Ni2Pt2CoFe in No. 187 by PBEsol → mean atomic volume 12 Å^3/atom
Cu2B2SSe3 in No. 1, ordered C2 structure with 50% unlike-atom pairs by HSE06 → mean atomic volume 16 Å^3/atom
Al3CuCo3 in No. 160 by PBEsol (remark: doubtful) → mean atomic volume 12 Å^3/atom
Y6As5S in C2/m, +2% biaxial strain in the (001) plane by SevenNet-0 (machine-learned potential) → mean atomic volume 25 Å^3/atom
MnZn4Se4Te in No. 82 by HSE06 → mean atomic volume 25 Å^3/atom
Pb2La4O in No. 139, -1.2% uniaxial strain parallel to [100] by r²SCAN → mean atomic volume 30 Å^3/atom
CuO2 in No. 166 by r2SCAN+rVV10 → mean atomic volume 10 Å^3/atom [experimental value: CuO2 (Fmmm): volume = 18.93 Å³/atom (diffraction)]
IrFeSc4 in No. 123 by BEEF-vdW → mean atomic volume 20 Å^3/atom
IrY4Te3 in No. 65, P2/m ordering by PBEsol → mean atomic volume 27 Å^3/atom
Sn2CdMgO4 in No. 25 by SevenNet-0+D3(BJ) (machine-learned potential) → mean atomic volume 16 Å^3/atom
B19 AuTi in No. 51, -0.75% uniaxial strain parallel to [010] by r²SCAN → mean atomic volume 17 Å^3/atom [experimental value: unstrained AuTi (Pm-3m): volume = 17.23 Å³/atom (diffraction)]
AuPt4Mn5 in No. 123 by r2SCAN+rVV10 (remark: not the ground state) → mean atomic volume 15 Å^3/atom
NaCN in Cc, at 0.5 GPa by LDA → mean atomic volume 15 Å^3/atom
Zr3As4 in No. 220 by PBEsol → mean atomic volume 19 Å^3/atom
Ag2ZnMgCs2S4 in No. 21 by PBEsol → mean atomic volume 26 Å^3/atom
trirutile V2WO6, +0.75% uniaxial strain parallel to [100] by r²SCAN → mean atomic volume 11 Å^3/atom [experimental value: unstrained V2WO6 (P42/mnm): volume = 10.54 Å³/atom (diffraction)]
MgNiZn10 in Imm2 by PBEsol → mean atomic volume 14 Å^3/atom
Nb2FeS6 in No. 8, +0.8% uniaxial strain parallel to [010] by r2SCAN+rVV10 → mean atomic volume 18 Å^3/atom
Ir6AgPt in No. 123 by PET-OMat-S (machine-learned potential) → mean atomic volume 15 Å^3/atom
KAlSeTe in P21 by r²SCAN → mean atomic volume 32 Å^3/atom
Al7PAs2Sb4 in No. 160 by r2SCAN+D4 → mean atomic volume 26 Å^3/atom
AuCuO2 in R-3m by r²SCAN → mean atomic volume 14 Å^3/atom
C4H8N2S2 in No. 15 by rVV10 → mean atomic volume 9 Å^3/atom [experimental value: volume = 9.57 Å³/atom (273 K, diffraction)]
W2VS4Se2 in P3m1, spins alternating (0001) planes by rev-vdW-DF2 → mean atomic volume 19 Å^3/atom